{"compound": "body-centered cubic Nb", "method": "LDA", "atomic volume [Å³/atom]": 17.2, "measured": "volume 17.98 Å³/atom (diffraction)"}
{"compound": "VZrC₂", "space_group": "P6̄m2", "method": "r2SCAN", "atomic volume [Å³/atom]": 13.0}
{"compound": "α-Li₃Sb", "method": "PET-OMAD-S (machine-learned potential)", "atomic volume [Å³/atom]": 19.2, "measured": "volume 19.88 Å³/atom (diffraction)"}
{"compound": "WVC₂", "space_group": "Pmm2", "method": "r2SCAN", "atomic volume [Å³/atom]": 9.8}
{"compound": "delafossite CuAlO₂", "space_group": "R3̄m", "method": "PET-OMat-S (machine-learned potential)", "atomic volume [Å³/atom]": 10.2, "measured": "volume 10.04 Å³/atom (diffraction)"}
{"compound": "CaMgS2", "space_group": "P4/mmm", "method": "PET-MAD-S 1.6 (machine-learned potential)", "atomic volume [Å³/atom]": 20.6}
{"compound": "HfTi₂NbN₄", "space_group": "P6̄m2", "method": "r2SCAN", "atomic volume [Å³/atom]": 10.3}
{"compound": "vacancy-ordered double perovskite Rb2SnCl6", "space_group": "Fm-3m", "system": "at 2 GPa", "method": "PBEsol", "atomic volume [Å³/atom]": 25.6, "measured": "Rb2SnCl6 (Fm-3m) at ambient pressure: volume 28.94 Å³/atom (diffraction)"}
{"compound": "anatase TiO₂", "system": "at 3 GPa", "method": "PBEsol", "atomic volume [Å³/atom]": 11.2, "measured": "TiO2 (I41/amd) at ambient pressure: volume 12.01 Å³/atom (diffraction)"}
{"compound": "zinc-blende AlAs", "space_group": "F4̄3m", "method": "PET-OMat-S (machine-learned potential)", "atomic volume [Å³/atom]": 23.6, "measured": "volume 22.67 Å³/atom (diffraction)"}
{"compound": "ordered HgSe₀.₅S₀.₅", "space_group": "P4̄m2", "method": "PET-OMAD-S (machine-learned potential)", "atomic volume [Å³/atom]": 27.0}
{"compound": "TaRu₃", "space_group": "Pm3̄m", "method": "PBEsol", "atomic volume [Å³/atom]": 14.3}
{"compound": "wurtzite GaN", "space_group": "P63mc", "system": "-2.25% biaxial strain in the (0001) plane", "method": "PET-MAD-S 1.6 (machine-learned potential)", "atomic volume [Å³/atom]": 11.0, "measured": "unstrained GaN (P63mc): volume 11.52 Å³/atom (diffraction)"}
{"compound": "K3LiBr4", "space_group": "Pm-3m", "method": "PBEsol", "atomic volume [Å³/atom]": 32.0}
{"compound": "antiperovskite Sc₃BIn", "method": "optB88-vdW", "atomic volume [Å³/atom]": 20.4, "measured": "volume 18.96 Å³/atom (diffraction)"}
{"compound": "HfNbC2", "space_group": "P4/nmm", "system": "2 + 2 superlattice", "method": "PBEsol", "atomic volume [Å³/atom]": 11.6}
{"compound": "stishovite (SiO2)", "space_group": "P42/mnm", "method": "BKS (force field)", "atomic volume [Å³/atom]": 7.6, "measured": "volume 7.77 Å³/atom (300 K, diffraction)"}
{"compound": "TiMoC", "space_group": "I4̄m2", "method": "r2SCAN", "atomic volume [Å³/atom]": 12.9}
{"compound": "K₃Ba", "space_group": "Fm3̄m", "method": "optB88-vdW", "atomic volume [Å³/atom]": 68.6}
{"compound": "rock-salt MgS", "space_group": "Fm-3m", "system": "+1.5% uniaxial strain along [110]", "method": "SevenNet-0 (machine-learned potential)", "atomic volume [Å³/atom]": 17.9, "measured": "unstrained MgS (Fm-3m): volume 17.61 Å³/atom (diffraction)"}
{"compound": "HgMgBi", "space_group": "P4/nmm", "method": "r2SCAN", "atomic volume [Å³/atom]": 26.3}
{"compound": "Ag₂InSn", "space_group": "P4/mmm", "method": "LDA", "atomic volume [Å³/atom]": 19.7}
{"compound": "perovskite KMgH₃", "method": "vdW-DF-cx", "atomic volume [Å³/atom]": 13.2, "measured": "volume 13.04 Å³/atom (diffraction)"}
{"compound": "rock-salt SrSe", "system": "-0.75% [001] uniaxial strain", "method": "MS2", "atomic volume [Å³/atom]": 30.6, "measured": "unstrained SrSe (Fm-3m): volume 30.23 Å³/atom (diffraction)"}
{"compound": "SrI₂", "space_group": "Fm3̄m", "method": "RPBE", "atomic volume [Å³/atom]": 46.8, "measured": "SrI2 (Pbca): volume 41.45 Å³/atom (diffraction)"}
{"compound": "ordered AlAs₀.₅P₀.₅", "space_group": "P4̄m2", "method": "PBE", "atomic volume [Å³/atom]": 22.2}
{"compound": "AuZn₂", "space_group": "Fm3̄m", "method": "WC", "atomic volume [Å³/atom]": 18.1}
{"compound": "coloradoite (HgTe)", "system": "at 6 GPa", "method": "PBEsol", "atomic volume [Å³/atom]": 31.1, "measured": "HgTe (F-43m) at ambient pressure: volume 33.50 Å³/atom (diffraction)"}
{"compound": "antifluorite Be₂C", "method": "PET-OMAD-S (machine-learned potential)", "atomic volume [Å³/atom]": 6.7, "measured": "volume 6.77 Å³/atom (diffraction)"}
{"compound": "antifluorite Mg2Sn", "space_group": "Fm-3m", "system": "-1.5% biaxial strain in the (001) plane", "method": "PET-MAD-S 1.6 (machine-learned potential)", "atomic volume [Å³/atom]": 25.1, "measured": "unstrained Mg2Sn (Fm-3m): volume 25.80 Å³/atom (diffraction)"}
{"compound": "PtAl", "space_group": "R-3m", "method": "AM05", "atomic volume [Å³/atom]": 14.6}
{"compound": "ZnCu", "space_group": "P6₃/mmc", "method": "rev-vdW-DF2", "atomic volume [Å³/atom]": 12.9, "measured": "ZnCu (Pm-3m): volume 12.77 Å³/atom (diffraction)"}